Simulation summary

crystal	space group	system	method	remark	result	lab value
tetragonal BiOCl	-	-	r2SCAN+rVV10	-	volume 18.6 Å3/atom	volume 18.52 Å³/atom (diffraction)
Lu2ScAlO6	P4/mmm	-	hybrid DFT (HSE06)	-	computed minimum direct band gap 4.207 eV	-
Pb2FeNbO6	P4/mmm	-	DFT (r2SCAN)	-	crystallographic density Dx 8.523 g cm⁻³; mean distance to the closest neighbouring atom 2.121 Å; cell length a 3.987 Å; c lattice constant 8.081 Å; mean distance d_avg of the 12 nearest atoms from the Pb site 2.841 Å	PbNb0.5Fe0.5O3 (alloy, rhombohedral perovskite, R3m): density 8.47 g/cm³ (ceramic, 298 K, X-ray density, X-ray diffraction)
SiGe7	P-43m	biaxially strained by -2% in the (110) plane	Tersoff (force field)	without LO-TO splitting	maximum zone-center phonon frequency (no LO-TO splitting) 435 1/cm	-
Sn2TeSe	Pmc2_1	at the lattice parameters of Ge2TeSe	hybrid DFT (HSE06)	doubtful: a control may not isolate what it is meant to, or may not be quite as described	computed VBM–CBM gap 0.00 eV	-
WMoSSe3	P3m1	-	DFT-PBEsol	doubtful: it includes the strain energy of another functional's geometry	ΔHf -0.71 eV/atom	-
Ge3C	P3m1	-	PET-OMAD-S (machine-learned potential)	-	B0 95 GPa	-
Heusler TaRu2Al	Fm-3m	-	DFT-PBE	-	volume 14.8 Å3/atom	-
RuNiAl2	P4/mmm	uniaxially strained by +2.4% along [001]	DFT (LDA)	-	density of states at the Fermi level 0.344 states/eV per atom; average vF 5.477 10⁵ m/s; E_strained − E_unstrained 5.723 meV per atom; longitudinal stress in uniaxial tension (+) or compression (−) 6.003 GPa	-
γ-In2S3	P-3m1	-	LDA (VWN)	-	computed minimum direct band gap 0.917 eV	In2S3 (β, I41/amd): smallest direct gap 2.03 eV (300 K, optical)
CuZr	Pm-3m	-1% biaxial strain in the (111) plane	DFT-PBE	-	volume 17.3 Å3/atom	-
Sr3Si2Sb4	C2/c	-	DFT-PBEsol	-	wavenumber of the lowest-lying optical phonon at the Brillouin zone centre (negative if imaginary) 31.84 1/cm	-
Co4GaGe3	Pmc2_1	-	DFT-PBE	-	electronic density of states near the Fermi level (within about 0.4 eV) 0.842 states/eV per atom	-
thiospinel CuTi2S4	Fd-3m	+2% biaxial strain in (001), no Poisson relaxation	DFT (r2SCAN)	doubtful	electronic density of states near the Fermi level (within about 0.4 eV) 0.476 states/eV per atom	-
AlAg	P4/mmm	-	DFT-PBE	-	electronic density of states near the Fermi level (within about 0.2 eV) 0.390 states/eV per atom	-
ScGa2AlN4	Cm	-	PET-MAD-S 1.6 (machine-learned potential)	-	wavenumber of the lowest-lying optical phonon at the Brillouin zone centre (negative if imaginary) 150.1 1/cm	-